Simulation summary

1. MnCuSn intermetallic in P6_3mc: r2SCAN meta-GGA volume 18 Å³/atom
2. La2MnGeO6 in Pn-3: r2SCAN+U energy of formation -2.9 eV/atom
3. potassium molybdenum fluoride KMoF4 in Fdd2: HSE06 hybrid DFT computed least direct gap 4.19 eV
4. strontium gallium nitride Sr3Ga2N4 in Pnna: HSE06 hybrid DFT computed band gap 2.8 eV
5. sodium nickel oxide Na3NiO3 in P-3m1: r2SCAN meta-GGA net moment 0.0 μB/atom
6. BaSeO4 (barium selenate) in Cmcm: evGW0 computed band gap 7.7 eV
7. CePt2Al2 intermetallic in P4/nmm: r2SCAN meta-GGA net moment 0.0 μB/atom
8. Ta4AlC3 MAX phase: DFT (PBEsol) volume 13 Å³/atom; vs observed: volume = 12.64 Å³/atom (293 K, diffraction)
9. barium magnesium bismuth antimonide Ba2MgBiSb in Pmc2_1: HSE06 hybrid DFT computed least direct gap 1.05 eV, density 4.80 g/cm³
10. cadmium aluminum chloride CdAlCl4 in P-3: HSE06 hybrid DFT computed band gap 3.8 eV
11. cesium platinum phosphide Cs2PtP2 in Cmcm: r2SCAN meta-GGA energy of formation -0.7 eV/atom
12. AlSbO3 in R-3: optB86b-vdW exfoliation energy 16.0 meV/Å²